When Pd₂S₃ [Pmmn] is calculated with vdW-DF-cx, the heat of formation is -0.3 eV atom⁻¹.
We ran r²SCAN on GaPdMgLi [F-43m] and found that its heat of formation is -0.6 eV atom⁻¹.
We ran r2SCAN+rVV10 on CsDyCdTe3 [Cmcm] and found that its heat of formation is -1.3 eV atom⁻¹.
We ran r2SCAN+rVV10 on BeZnO₂ [Pna2₁] and found that its heat of formation is -2.3 eV atom⁻¹.
We ran r²SCAN on V₈Mg₇AgO₁₆ [P-1] and found that its heat of formation is -2.5 eV atom⁻¹.
We ran r²SCAN on Cu₃Th [Cmcm] and found that its heat of formation is -0.2 eV atom⁻¹.
We ran r2SCANh on Au₇BiSr₂₀O₃₂ [I-42m] and found that its heat of formation is -2.2 eV atom⁻¹.
We ran r2SCAN+rVV10 on Pa₃Sb₄ [I-43d] and found that its heat of formation is -0.6 eV atom⁻¹.
When NiBaTeO₆ [P312] is calculated with r2SCAN+U, the heat of formation is -1.6 eV atom⁻¹.
When TlHP₂O₇ [P2₁/c] is calculated with r2SCAN+rVV10, the heat of formation is -1.8 eV atom⁻¹.
We ran r2SCAN+rVV10 on BiLa₃O₂ [I4/mmm] and found that its heat of formation is -2.5 eV atom⁻¹.
When GaHg₂AgS₄ [I-42m] is calculated with r2SCAN+rVV10, the heat of formation is -0.4 eV atom⁻¹.
When AgBS₂ [I-42d] (no spin) is calculated with r²SCAN, the heat of formation is -0.3 eV atom⁻¹.
We ran r2SCAN+rVV10 on WTaRbO₆ [Imma] and found that its heat of formation is -2.7 eV atom⁻¹.
When Al₂Hf₆N [Fm-3m] is calculated with PBEsol, the heat of formation is -0.6 eV atom⁻¹.
We ran r²SCAN on Pb₄Ga [I4/m] and found that its heat of formation is 0.1 eV atom⁻¹.
We ran r2SCAN+rVV10 on Sc₆Ca₂SrO₁₂ [P-3] and found that its heat of formation is -3.7 eV atom⁻¹.
We ran r²SCAN on IrSe₂ [Pnma] and found that its heat of formation is -0.4 eV atom⁻¹.
We ran r2SCAN+rVV10 on AgCuCa₃ [Pmc2₁] and found that its heat of formation is -0.1 eV atom⁻¹.
When Ir₃Ge₄ [Pnma] is calculated with r²SCAN, the heat of formation is -0.3 eV atom⁻¹.
We ran r²SCAN on Na2PdO2 [Immm] and found that its heat of formation is -1.3 eV atom⁻¹.
We ran r²SCAN on Pd₃Zr₇ [P6₃mc] and found that its heat of formation is -0.4 eV atom⁻¹.
We ran r2SCAN+rVV10 on ZnY₃C₃ [Pmma] and found that its heat of formation is -0.5 eV atom⁻¹.
When cementite-type Cr₃C is calculated with r²SCAN, the heat of formation is 0.1 eV atom⁻¹.
We ran r²SCAN on CaS₂O₇ [P2₁/c] and found that its heat of formation is -1.9 eV atom⁻¹.
When Li3LaGa2 [C2/m] is calculated with r2SCAN+rVV10, the heat of formation is -0.4 eV atom⁻¹.
When defect chalcopyrite In₂HgTe₄ is calculated with r²SCAN, the heat of formation is -0.4 eV atom⁻¹.
When Mg₃SeS₂ [Cc] is calculated with HSE06, the heat of formation is -1.5 eV atom⁻¹.
When Cu2BeSiSe4 [I-4] is calculated with r²SCAN, the heat of formation is -0.5 eV atom⁻¹.
When V₃TlO₈ [P2₁/m] is calculated with r²SCAN, the heat of formation is -2.3 eV atom⁻¹.
When AlNi₄Ce₂Si₃ [P-4m2] is calculated with r²SCAN, the heat of formation is -0.8 eV atom⁻¹.
When geikielite (MgTiO3) [R-3] is calculated with r2SCAN+rVV10, the heat of formation is -3.3 eV atom⁻¹. Measurements on it find a formation enthalpy of -1570 kJ/mol (298 K, Kubaschewski's thermochemical tables).